Simulation summary

Formula; Symmetry; Functional; Incompressibility [GPa]; measured
Ca2Pd3Ag14 intermetallic; R-3m; r²SCAN; 91; -
lithium palladium hydride (Li21Pd16H21); Pmmm; r²SCAN; 36; -
Sr2ZnSnN2; P4mm; r²SCAN; 65; -
Ba2InAsTe2; Pnma; r2SCAN+rVV10; 31; -
platinum aluminum fluoride (PtAl7F24); P-1; r²SCAN; 84; -
Pr2PdO4; I4/mmm; r²SCAN; 145; -
DyRuB2; Pnma; GGA-PBEsol; 202; -
calcium zinc nitride (Ca2ZnN2); I4/mmm; r²SCAN; 89; -
LuBO3; Pnma; r²SCAN; 149; -
platinum tin sulfide (PtSnS); Pca21; r2SCAN+rVV10; 132; -
thorium nickel nitride (Th2NiN); Cmcm; LDA; 136; -
LiAlSi2O6; C2/c; r²SCAN; 147; bulk modulus 117 GPa (spodumene, Reuss average from single-crystal elastic constants)
zinc hafnium nitride (ZnHfN2); P3m1; r2SCAN+rVV10; 204; -
vanadium aluminum boride (V15AlB16); Pmm2; r²SCAN; 279; -
NaLi5Cu3Sn3 intermetallic; P3m1; r²SCAN; 42; -
Ba2Ta2O7; Fd-3m; r²SCAN; 168; -
Mn2Fe(CN)6; P-31m; r²SCAN; 72; -
palladium boride (Pd16B3); C2/c; r²SCAN; 173; -
iridium palladium aluminum antimonide (IrPd2Al2Sb); P4/nmm; GGA-PBEsol; 110; -
barium lutetium oxide (Ba3Lu4O9); R32; r²SCAN; 118; -
beta-InSe; -; r2SCAN+rVV10; 28; InSe (3-layer polytype, R3m): bulk modulus 24 GPa (single crystal, single-crystal X-ray diffraction under pressure)
radium germanide (RaGe3); P63/mmc; r2SCAN+rVV10; 38; -
BaMoO4; Ia-3d; r2SCAN+U+rVV10; 41; BaMoO4 (scheelite, I41/a): bulk modulus 56 GPa (high-pressure synchrotron powder X-ray diffraction)
W9Se6S11; C2/m; r2SCAN+rVV10; 56; -
YAs; P63/mmc; r2SCAN+rVV10; 64; -
lithium bismuth selenide (Li7BiSe2); I4/mmm; r²SCAN; 32; -
orthorhombic perovskite LaInO3; -; r2SCAN+rVV10; 154; -
MnSi2; I4/mmm; GGA-PBEsol; 199; -
lithium copper gallium telluride (Li7CuGa8Te16); P-4; r²SCAN; 33; -
Y5ZrN6; P63/mmc; r²SCAN; 182; -
OsIr2 intermetallic; P4/mmm; r2SCAN+rVV10; 408; -
lithium lutetium oxide (Li10Lu10O19); C2; r²SCAN; 106; -